Simulation summary

Compound; Space group; Case; Functional; Result; experimental value
SrPdBr6; R-3; +1% uniaxial strain along [1-100]; r2SCAN; "E_strain 0.132 meV/atom; uniaxial stress (tension positive) 0.169 GPa"; -
PdCoIn4; P4/mmm; -; HSE06; D(E) averaged from about 0.2 eV below to about 0.2 eV above EF 0.450 states/eV per atom; -
Lu3GeS2; C2/c; -; PBEsol; D(E) averaged from about 0.4 eV below to about 0.4 eV above EF 0.250 states/eV per atom; -
Lu2InSi2; Immm; -; PET-OMat-S (machine-learned potential); bulk elastic modulus 81 GPa; -
chalcopyrite AgGaS2; -; +0.8% biaxial strain in the (110) plane; PET-OMat-S (machine-learned potential); "E_strain 0.891 meV/atom; average in-plane stress (σxx + σyy)/2 (tensile > 0) 0.811 GPa"; -
BiInF6; R-3; -; HSE06@PBE; computed band gap 5.6 eV; -
Mg2CrTaN4; P2/m; +1.5% uniaxial strain along [100]; r2SCAN; total magnetic moment per atom 0.0 μB per atom; -
PtPdLiGa; P4mm; -; r2SCAN; "D_calc 11.51 g/cm^3; mean NN distance 2.607 angstrom; lattice constant a 3.071 angstrom; unit cell dimension c 5.783 angstrom; avg. NN distance at the Li site (12 neighbors) 2.734 angstrom"; -
CuScSe2; P3m1; -; HSEsol; "computed minimum direct band gap 2.239 eV; hole effective mass (harmonic mean over directions) 0.403 mₑ"; -
Cr2S3; R-3c; -; PBEsol; volume 15 Å³/atom; -
A15 V3Ge; Pm-3n; +1.8% shear strain between [110] and [001]; HSE06; computed band gap 0.0 eV; unstrained V3Ge (Pm-3n): band gap 0 eV (a metal, no gap)
Nb2SbO7F; Cmmm; -; LDA; me* 0.33 mₑ; -